Crystal & Space group & System & Functional & Average volume per atom [A^3/atom] & experiment \\
\hline
Pd7Au4Cd & P-1 & - & DFT-r2SCAN & 16.1 & - \\
double perovskite La$_2$MnTiO$_6$ & - & - & r2SCAN+U & 12.8 & - \\
CaLaCrMoO$_6$ & Pc, #7 & - & DFT-HSE06 & 11.8 & - \\
HgCd4Te5 & R3m & - & DFT-r2SCAN & 35.2 & - \\
ScWO4 & Cmmm & - & r2SCAN+U & 11.7 & - \\
La$_2$HfN$_3$ & Immm, #71 & - & DFT-r2SCAN & 16.9 & - \\
NiAs-type PtBi & P63/mmc & - & DFT-r2SCAN & 23.1 & volume = 22.13 Å³/atom (diffraction) \\
calcium peroxide & I4/mmm, #139 & - & r2SCAN0 & 11.8 & - \\
CdCN2 & R-3m & - & DFT-r2SCAN & 13.2 & volume = 13.10 Å³/atom (diffraction) \\
Bi$_8$CdSnGe$_6$Se$_{20}$ & P3m1, #156 & treated as non-magnetic & r2SCAN+rVV10 & 26.2 & - \\
ordered AgIn$_{0.5}$Al$_{0.5}$Se$_2$ & I$\bar{4}$, #82 & - & r2SCAN+rVV10 & 25.9 & - \\
Er2Ni2In & P4/mbm & - & DFT-r2SCAN & 19.1 & - \\
Ba$_{24}$W$_7$TeO$_{48}$ & Fm$\bar{3}$m, #225 & - & DFT-HSE06 & 17.2 & - \\
SrZn & Pnma & - & DFT-r2SCAN & 31.4 & - \\
scandium vanadate & P$\bar{1}$, #2 & - & r2SCAN+U & 14.2 & ScVO4 (I41/amd): volume = 11.79 Å³/atom (296 K, diffraction) \\
BiScSe$_3$ & Pnma, #62 & - & DFT-r2SCAN & 27.2 & - \\
PrPdZn & P$\bar{6}$2m, #189 & - & DFT-r2SCAN & 21.2 & - \\
CsAsTe$_2$ & P2$_1$/c, #14 & - & r2SCAN+rVV10 & 38.2 & - \\
Ca$_2$BN$_2$F & Pnma, #62 & - & DFT-r2SCAN & 13.8 & volume = 13.91 Å³/atom (diffraction) \\
Sc$_2$Rh$_3$Sn & P$\bar{3}$m1, #164 & - & r2SCAN+rVV10 & 16.3 & - \\
Cd3Zn2TeSe4 & Cm & - & r2SCAN+rVV10 & 27.0 & - \\
ordered Sc$_{0.25}$In$_{0.75}$N & Cm, #8 & - & r2SCAN+rVV10 & 15.2 & - \\
Hf$_2$ZrN$_4$ & Pnma, #62 & - & DFT-r2SCAN & 11.6 & - \\
Al$_2$SnO$_4$ & Ama2, #40 & - & HSEsol & 13.7 & - \\